Simulation summary

1. monoclinic Te4O11F2 [C2/c, no. 15]: r2SCAN enthalpy of formation -1.10 eV per atom
2. tetragonal Pt5HgAs (platinum mercury arsenide) [P4/mmm, no. 123]: r2SCAN enthalpy of formation -0.14 eV per atom
3. orthorhombic BaHgCdSb2 (barium mercury cadmium antimonide) [Pnma, no. 62]: r2SCAN enthalpy of formation -0.59 eV per atom
4. monoclinic Cs2LiAs7 (cesium lithium arsenide) [P21, no. 4]: r²SCAN+rVV10 enthalpy of formation -0.46 eV per atom
5. trigonal MnSiF6 [P-31c, no. 163]: r²SCAN+U enthalpy of formation -3.28 eV per atom
6. Rb2SrSbI [P4/nmm]: optB86b-vdW enthalpy of formation -1.07 eV per atom
7. monoclinic Li2CdCl4 (lithium cadmium chloride) [P21/m, no. 11]: r²SCAN+rVV10 enthalpy of formation -1.78 eV per atom
8. hexagonal Mn3Fe3GeP2 [P-62m, no. 189]: PBE enthalpy of formation -0.37 eV per atom
9. FeCr2S4 [P-3m1]: PBE enthalpy of formation -0.60 eV per atom [measured: FeCr2S4 (Fd-3m): formation enthalpy -488.4 kJ/mol (powder, 298.15 K, solid-state galvanic cell EMF)]
10. tetragonal Ag2InAlSe4 (silver indium aluminum selenide) [I-4, no. 82]: r²SCAN+rVV10 enthalpy of formation -0.60 eV per atom
11. La3FeN5 [I4/mcm]: r2SCAN enthalpy of formation -1.10 eV per atom
12. hexagonal CrSeI [P63mc, no. 186]: r²SCAN+rVV10 enthalpy of formation -0.70 eV per atom
13. rhombohedral V2ON [R-3m, no. 166]: PBE enthalpy of formation -1.37 eV per atom
14. Cs2TiGa2As4 [P42/mcm]: r2SCAN enthalpy of formation -0.69 eV per atom
15. demartinite (K2SiF6): HSE06 enthalpy of formation -3.29 eV per atom [measured: K2SiF6 (Fm-3m): formation enthalpy -2956 kJ/mol (298 K)]
16. matlockite-type BaClF [P4/nmm]: r²SCAN+rVV10 enthalpy of formation -3.71 eV per atom